Calculated properties

InGaO3, (100) film, about 13 Å thick (on the ordered crystal's own axes), with Al for the outermost In by r²SCAN -> computed smallest direct gap 2.649 eV
Ga2AlPAs2 (space group P3m1, no. 156), (11-20) slab, thickness t = 8.0 Å by HSE06@PBE -> computed smallest direct gap 2.205 eV
ordered In0.5Al0.5P0.5Sb0.5 (space group P3m1, no. 156), (11-20) slab, thickness t = 4.3 Å by PBEsol -> computed smallest direct gap 1.582 eV
ordered Sb2Se1.5Te1.5 (space group C2/m, no. 12), (010) slab, thickness t = 4.1 Å by PBE -> computed smallest direct gap 1.630 eV
B1 ZnO by HSE06@PBE -> computed smallest direct gap 3.399 eV [measured: ZnO (P63mc): band gap = 3.2 eV (bulk)]
zinc-blende Si0.5Ge0.5 by r²SCAN -> computed smallest direct gap 1.829 eV
BN (space group F-43m), (110) surface, 10.2 Å film by PBE0@PBE -> computed smallest direct gap 5.335 eV [measured: BN (hexagonal (h-BN), P63/mmc): smallest direct gap = 6.45 eV (film, doped, 300 K, photocurrent excitation spectroscopy)]
matlockite (PbFCl) (space group P4/nmm, no. 129), (100) slab, thickness t = 4.1 Å by PBEsol -> computed smallest direct gap 3.815 eV [measured: bulk PbFCl (P4/nmm): band gap = 5.2 eV (single crystal, reflection spectroscopy)]
α-Bi2Se3, 2D sheet, number of layers: 2 by PBE+rVV10L -> computed smallest direct gap 0.510 eV [measured: Bi2Se3 (tetradymite-type, 2 quintuple layers, R-3m): optical gap = 0.8 eV (few layers, film, 2 layers, optical absorption)]
Mg4Zn3O7 (space group C2/m, no. 12) by HSE06@PBE -> computed smallest direct gap 4.865 eV
Mo3SeS5 (space group Cm) by HSE06@PBE -> computed smallest direct gap 1.514 eV
anhydrite (CaSO4) (space group Cmcm), (100) surface, 3.5 Å film by r²SCAN -> computed smallest direct gap 5.864 eV
BiSeI (space group Pnma, no. 62), (010) slab, thickness t = 8.4 Å by HSE06 -> computed smallest direct gap 2.485 eV [measured: BiSeI (Pnma): smallest direct gap = 1.39 eV (film, room-temperature photoluminescence peak)]
HfSn4S10 (space group C2/m, no. 12) by HSE06 -> computed smallest direct gap 1.901 eV
Hg3O2Cl2 (space group P2_1/c, no. 14), (010) slab, thickness t = 10.6 Å by HSE06@PBE (remark: doubtful: the cells may differ in a second way, such as a distortion that only some of them made, so their differences needn't come from the stated change) -> computed smallest direct gap 3.272 eV
Sc3Al2N5 (space group C2/m) by r²SCAN -> computed smallest direct gap 1.941 eV